First-principles data

At the DFT-PBEsol level, TaAsO5 [P4/nmm] (-3.6% uniaxial strain along [110]) shows a static dielectric constant of 16.
According to DFT-PBEsol, Na2LiI3Br6 [C2/m, monoclinic] (remark: doubtful) has a static dielectric constant of 10.
At the r2SCAN+D3(BJ)-ATM level, Ag2AsPN4 [I-4] shows a static dielectric constant of 11.
At the DFT-PBEsol level, In4S4TeSe [Imm2] (+4.5% shear strain between [010] and [001]) shows a static dielectric constant of 9.
At the DFT-PBEsol level, LiCd2GaTe4 [I-42m, tetragonal] (at 3 GPa) shows a static dielectric constant of 10.
At the DFT-PBEsol level, CsGaGeSeS3 [P1] shows a static dielectric constant of 11.
According to DFT-PBEsol, RaP2O6 [P-31m] (on the lattice of RaAs2O6) has a static dielectric constant of 17.
At the DFT-PBEsol level, Mg2CdZnTe4 [P-4m2, tetragonal] (biaxially strained by +1% in the (110) plane) shows a static dielectric constant of 10.
According to DFT (LDA), elpasolite K2LiAlH6 (at 3 GPa) has a static dielectric constant of 8.
At the r2SCAN+D4 level, Li2RaSiS4 [I-42m] shows a static dielectric constant of 8.
Experiment gives unstrained CdSe (wurtzite, P63mc) a static permittivity of 10.6 (300 K). According to DFT-r2SCAN, hexagonal CdSe ([11-20] axis strained uniaxially by -0.75%) (remark: doubtful) has a static dielectric constant of 10.
At the DFT-PBEsol level, Cs2PdS2 [Immm] shows a static dielectric constant of 10.
According to DFT-r2SCAN, Mg2Sb2S4BrCl [Cm, monoclinic] has a static dielectric constant of 19.
According to DFT-PBEsol, BeCdSn2P4 [I-4, tetragonal] (remark: doubtful) has a static dielectric constant of 15.
As measured, unstrained MgMoO4 (C2/m) has a static permittivity of 7 (polycrystal, microwave measurement). At the DFT-PBEsol level, wolframite-type MgMoO4 [P2/c, monoclinic] (-3.6% (001) biaxial strain, out-of-plane dimension fixed) shows a static dielectric constant of 15.
At the DFT-PBEsol level, MgTlInCl4 [Cm, monoclinic] shows a static dielectric constant of 17.
At the r2SCAN+D3(BJ) level, Cs2SeI4 [I4/mmm, tetragonal] (biaxially strained by +1.2% in the (001) plane) shows a static dielectric constant of 7.
According to DFT-PBEsol, BaSeI [Immm, orthorhombic] has a static dielectric constant of 8.
At the DFT-PBEsol level, BaPb3Ga4O10 [P1] shows a static dielectric constant of 24.
At the DFT-r2SCAN level, InS [Pnnm, orthorhombic] (biaxially strained by +1% in the (100) plane) shows a static dielectric constant of 14.
At the DFT-PBEsol level, MgB2GeN4 [I-42m] (-1.2% uniaxial strain along [100]) shows a static dielectric constant of 11.
At the DFT-r2SCAN level, chalcopyrite-type CuPN2 (-2.4% (110) biaxial strain, out-of-plane dimension fixed) shows a static dielectric constant of 10.
According to r2SCAN+D3(BJ), SrIn2Se4 [I422, tetragonal] has a static dielectric constant of 12.
According to DFT-PBEsol, Cs2LiSb [F-43m] (remark: doubtful) has a static dielectric constant of 18.